1. Hg$_2$Sn$_2$SeTe$_3$ (space group P4/mmm, #123): MACE-MPA-0 (machine-learned potential) (remark: without LO-TO splitting) highest-frequency Γ mode without LO–TO splitting 99 1/cm
2. paraelectric LiTaO$_3$: DFT-r2SCAN enthalpy of formation -2.97 eV/atom; vs lab value: LiTaO3 (hexagonal, R3c): formation enthalpy -1419.2 kJ/mol (298 K)
3. Cs$_2$Sn$_2$Cl$_3$I$_3$ (space group P$\bar{4}$m2, #115): DFT-PBEsol atomic volume 40.3 Å³ per atom
4. CdZnO2 (space group Cm), -1.5% biaxial strain in the (001) plane: DFT-r2SCAN strain energy per atom 2.494 meV per atom, mean in-plane normal stress in the tension-positive convention -1.871 GPa
5. Au$_5$Cu$_3$Sn$_8$ (space group P2/m, #10): PET-MAD-S 1.6 (machine-learned potential) B$_0$ 81 GPa
6. Fe$_3$Co$_{10}$Pt (space group P3m1, #156), (0001) in-plane biaxial strain of +1%: EAM (force field) atomic volume 11.6 Å³ per atom
7. Hf$_2$TiVO$_8$ (space group Cm, #8), uniaxial strain ∥ [001]: -2.25%, transverse dimensions constant: DFT-r2SCAN (remark: doubtful) electron effective mass m* 4.83 m_0
8. BaCa$_2$PbSe (space group P4/mmm, #123): MACE-MPA-0 (machine-learned potential) shear modulus (VRH average) 13.86 GPa, polycrystalline Young's modulus (Hill) 35.18 GPa, elastic modulus C$_{11}$ 61.49 GPa, elastic modulus C$_{12}$ 11.57 GPa, elastic modulus C$_{13}$ 4.56 GPa, elastic modulus C$_{33}$ 63.68 GPa
9. Co$_3$NiCu$_4$ (space group C2, #5), (100) in-plane biaxial strain of -1%: DFT-PBEsol magnetization M 0.62 μ_B/atom
10. FeSi-type CrSi, uniaxial [111] strain of +1%: CHGNet 0.3.0 (machine-learned potential) atomic volume 12.2 Å³ per atom; vs lab value: unstrained CrSi (P213): volume 12.33 Å³/atom (diffraction)
11. 2H-SiC (space group P63mc), at 10 GPa: DFT-HSE06 calculated min. direct gap 5.178 eV; vs lab value: SiC (3C, F-43m) at ambient pressure: smallest direct gap 6.0 eV (298 K)
12. KAgBr$_2$ (space group P$\bar{3}$m1, #164): PET-MAD-S 1.6 (machine-learned potential) frequency of the lowest Γ-point optical mode (negative values denote imaginary frequencies) 55.38 1/cm
13. LuYOsCu (space group F$\bar{4}$3m, #216): PET-MAD-S 1.6 (machine-learned potential) B$_0$ 105 GPa
14. ordered GeS$_{1.25}$Se$_{0.75}$ (space group P3m1, #156), under +1.2% shear between [1$\bar{1}$00] and [0001]: PBE+D3(BJ) mean nearest-neighbour (NN) spacing 2.467 Å, shortest bond length from Se to its first coordination sphere 2.528 Å, longest center-to-vertex distance in the Se coordination polyhedron 2.541 Å
15. Mg$_2$CdZnO$_4$ (space group C2/m, #12): DFT-PBEsol calculated density 5.787 g/cm³, mean nearest-neighbour (NN) spacing 2.107 Å, lattice constant a 5.349 Å, b-axis lattice constant 9.260 Å, unit cell dimension c 10.24 Å, conventional unit cell angle β 99.74 °
16. PbCaFeBiO6 (space group F-43m): RPBE maximum spin magnetic moment on a single atom 2.615 μB